Calculated properties

1. SnCdSSe (Pmm2): mBJ harmonic mean of the directional hole effective masses 0.826 m_e
2. Al2CS (#160), ε_[1-100] = +1%, uniaxial: DFT (PBE) a 3.484 angstrom, unit-cell parameter c 18.20 angstrom, crystal density 2.570 g/cm3, nearest-neighbor distance averaged over all atoms 2.048 angstrom, shortest S nearest-neighbour distance 2.326 angstrom, longest S–X distance (X = first-shell neighbor) 2.610 angstrom
3. AlGa2P3 (I-4m2), +1% biaxial strain in the (001) plane: SevenNet-l3i5 (machine-learned potential) E_strain 1.387 meV/atom, average in-plane stress (σ_xx + σ_yy)/2 (tensile > 0) 1.060 GPa
4. In2GaAlN4 (#8): vdW-DF2 theoretical direct gap E_g,dir 0.880 eV
5. SnSiO4 (C2221): PW91 harmonic mean of the directional hole effective masses 3.729 m_e
6. Hf3ZrO8 (#111), (001) plane strained biaxially by -1%: DFT (PBEsol) ε_zz (z normal to the (001) plane) 0.453 %
7. HfTa3NbC5 (#107), biaxially strained by +1.5% in the (100) plane, cell otherwise fixed: DFT (PBEsol) nearest-neighbor distance averaged over all atoms 2.245 angstrom, shortest Ta nearest-neighbour distance 2.230 angstrom, longest Ta–X distance (X = first-shell neighbor) 2.265 angstrom
8. Y2O3 (Pbcn): MACE-MPA-0 (machine-learned potential) bulk elastic modulus 143 GPa [experiment: Y2O3 (Ia-3): bulk modulus = 148.9 GPa (polycrystal, 99.7% dense, ultrasonic)]
9. Ge3Si (#12), (001) plane strained biaxially by -2%: DFT (PBE) E_strain 8.487 meV/atom, average in-plane stress (σ_xx + σ_yy)/2 (tensile > 0) -3.014 GPa
10. GeSe, sheet: PW91 lowest zone-centre optic mode frequency (negative when imaginary) 73.08 cm-1
11. Sr2CaZr2O7 (#107): DFT (PBE) crystal density 4.714 g/cm3, nearest-neighbor distance averaged over all atoms 2.185 angstrom, a 4.161 angstrom, unit-cell parameter c 20.75 angstrom, avg. NN distance at the Zr site (6 neighbors) 2.087 angstrom
12. InSbSeTe2, sheet, +1% biaxial strain in its plane: LAK (remark: doubtful) ionization potential 5.64 eV
13. Ge2SSe, two-dimensional (2D) nanosheet: DFT (PBEsol) (remark: doubtful: it relaxed to a cell whose proportions differ from the given one's by over 8%) ionization potential 4.40 eV
14. RuIrNiCu (#25), uniaxial ε_[100] = -1.5%, ε_⊥ = 0: DFT (PBE) density of electronic states g(E) within roughly 0.2 eV on either side of the Fermi level 1.001 states/eV per atom, ⟨v_F⟩ 3.023 10⁵ m/s, E_strain 4.750 meV/atom
15. Al2NP (#115): DFT-LDA (remark: without LO-TO splitting) highest phonon wavenumber at q = 0 (without LO–TO splitting) 621 cm-1
16. Ni3In5Al (#156): DFT (PBEsol) (remark: doubtful: the k-mesh, or the interpolation on it, may be too coarse) a 4.245 angstrom, unit-cell parameter c 10.63 angstrom
17. CaHfH6 (#166), cell parameters taken from SrHfH6: DFT (PBE) theoretical band gap E_g 0.00 eV
18. MoNiSi (#216): revPBE magnetic moment 0.47 μB/atom
19. Zr3Ta3C4 (#156): DFT (PBE) (remark: doubtful) density of electronic states g(E) within roughly 0.2 eV on either side of the Fermi level 0.618 states/eV per atom
20. Li2FeSe3 (#12): PBE+U density of electronic states g(E) within roughly 0.4 eV on either side of the Fermi level 0.318 states/eV per atom, spin polarization near the Fermi level 84.11 %, largest single-site spin moment (m_max) 3.556 Bohr magnetons
21. YAlO3 (#156): SevenNet-l3i5 (machine-learned potential) bulk elastic modulus 84 GPa [experiment: YAlO3 (Pnma): bulk modulus = 192 GPa (isothermal equation of state from diffraction to 8.8 GPa)]
22. TiMoN2 (#164): DFT (r2SCAN) density of electronic states g(E) within roughly 0.2 eV on either side of the Fermi level 0.266 states/eV per atom
23. Hg2SeTe (P-4m2), on the lattice of Cd2SeTe: MACE-MPA-0+D3(BJ) (machine-learned potential) (remark: without LO-TO splitting) highest phonon wavenumber at q = 0 (without LO–TO splitting) 145 cm-1
24. BiInO2Se (I4mm): SevenNet-0 (machine-learned potential) (remark: without LO-TO splitting) highest phonon wavenumber at q = 0 (without LO–TO splitting) 484 cm-1
25. β-cristobalite SiO2 (#227), ε_[111] = +2.4%, uniaxial: DFT (PBEsol) (remark: without LO-TO splitting) highest phonon wavenumber at q = 0 (without LO–TO splitting) 1178 cm-1 [experiment: unstrained SiO2 (rutile (stishovite), P42/mnm): highest zone-centre phonon = 967 cm⁻¹ (Raman scattering)]
26. cubic SrTiO3 (Pm-3m), started as Pmmm: DFT-LDA ΔE (vs. P4mm phase) -0.01 meV/atom
27. YAl2N3 (Cmc21), +1% uniaxial strain along [010]: HSE06@PBE theoretical band gap E_g 3.65 eV
28. Bi2TeSe (#156): GFN1-xTB (tight binding) Voigt–Reuss–Hill shear modulus 17.79 GPa, E_Hill 48.80 GPa, elastic modulus C11 93.51 GPa, elastic modulus C12 46.83 GPa, elastic modulus C13 54.63 GPa, elastic modulus C33 74.07 GPa
29. PbGe3 (#156): PBE+D3(BJ) elastic modulus C13 19.55 GPa, elastic modulus C33 94.52 GPa, elastic modulus C44 22.97 GPa, Poisson's ratio (Voigt–Reuss–Hill average) 0.239, speed of sound (longitudinal, polycrystalline) 3.437 km/s, v_t (polycrystal) 2.012 km/s
30. Sc4IrPtGa2 (#166): DFT (PBEsol) theoretical band gap E_g 0.00 eV
31. HfCo3C4 (#176): DFT (PBE) a 7.738 angstrom, unit-cell parameter c 3.029 angstrom
32. Li2AgP (#194): DFT (PBE) E_form -0.51 eV per atom